1. monoclinic sodium antimony disulfide: r2SCAN+rVV10 incompressibility 30 GPa
2. Li2Ba3Zr(PO4)4 [P-1]: r2SCAN incompressibility 68 GPa
3. Cu2Ag2Sn [P2_1/m]: r2SCAN+rVV10 incompressibility 115 GPa
4. Ba6Y2Al4O15 [P2/c]: r2SCAN incompressibility 104 GPa [experimental value: Ba6Y2Al4O15 (phase not stated): bulk modulus = 89.8 GPa (ceramic)]
5. Sc2Be2Se [P-6m2]: PBEsol incompressibility 89 GPa
6. Fe2Sb2O(CO2)2F14 [P1]: r2SCAN+U+rVV10 incompressibility 13 GPa
7. LiAg2AuSi2P4 [C2]: r2SCAN incompressibility 85 GPa
8. Ca4ZrN3 [P21/m]: r2SCAN incompressibility 59 GPa
9. LiInPb2 [P4/mmm]: r2SCAN incompressibility 40 GPa
10. Ca3Fe2O7 [P2_1]: r2SCAN incompressibility 144 GPa
11. Nb3As2Te [P-6m2]: r2SCAN incompressibility 151 GPa
12. Y2Ge3 [Fmmm]: r2SCAN incompressibility 76 GPa
13. PbSn2GeTe4 [Cm]: r2SCAN+rVV10 incompressibility 35 GPa
14. Zn2HfTiN4 [Pc]: r2SCAN incompressibility 162 GPa
15. PbNiO3 (lead nickelate) [R-3]: r2SCAN+U incompressibility 157 GPa
16. LiTiAl6 [Fm-3m]: r2SCAN incompressibility 95 GPa
17. α-molybdenum disilicide [I4/mmm]: r2SCAN incompressibility 220 GPa [experimental value: bulk modulus = 193.5 GPa (tetragonal, sample density 6.041 g/cm3, about 97% dense)]
18. TlBiO2 [I-4]: r2SCAN incompressibility 18 GPa
19. LiCu [R-3m]: r2SCAN incompressibility 54 GPa
20. GaAs (gallium(III) arsenide): r2SCAN+rVV10 incompressibility 75 GPa [experimental value: bulk modulus = 75 GPa (cubic)]
21. C54 niobium disilicide: r2SCAN incompressibility 169 GPa [experimental value: NbSi2 (P6222): bulk modulus = 191.5 GPa (single crystal, resonant ultrasound spectroscopy)]
22. ReRuOs [P2_1/m]: r2SCAN incompressibility 389 GPa
23. Ca2N (dicalcium nitride) [Pbcn]: r2SCAN incompressibility 55 GPa [experimental value: Ca2N (R-3m): bulk modulus = 45 GPa (synchrotron powder XRD in a diamond-anvil cell at room temperature)]
24. Lu4Zr3O12 [P-1]: r2SCAN incompressibility 176 GPa
25. Ho6ReO12 [P21/c]: r2SCAN incompressibility 155 GPa
26. TiPdSi [Pnma]: r2SCAN incompressibility 179 GPa
27. In16O17 [Amm2]: r2SCAN incompressibility 93 GPa
28. Cs5KTi2O7 [P2_1]: r2SCAN incompressibility 34 GPa
29. orthorhombic perovskite thallium calcium chloride [Pnma]: r2SCAN+rVV10 incompressibility 26 GPa
30. HfNbONS2 [P2_1]: r2SCAN+rVV10 incompressibility 165 GPa
31. Sc6MoO12 [R-3]: r2SCAN incompressibility 179 GPa
32. Cu2ZnNiO4 [P4122]: r2SCAN+U incompressibility 172 GPa